First-principles data

With HSE, we obtain for Cs3Rb2CuBi2 (space group R-3m) a V/N of 44.9 A^3/atom.

With EAM (force field), we obtain for 2H-Au a V/N of 17.0 A^3/atom. As measured, it has a volume of 17.77 Å³/atom (diffraction).

Calculations on Ba2OHI (space group C2/m) with r²SCAN+D3(BJ)-ATM yield a V/N of 28.4 A^3/atom.

With PET-OMat-S+D3(BJ) (machine-learned potential), we obtain for LiNbCoAl (space group #216) a V/N of 12.7 A^3/atom.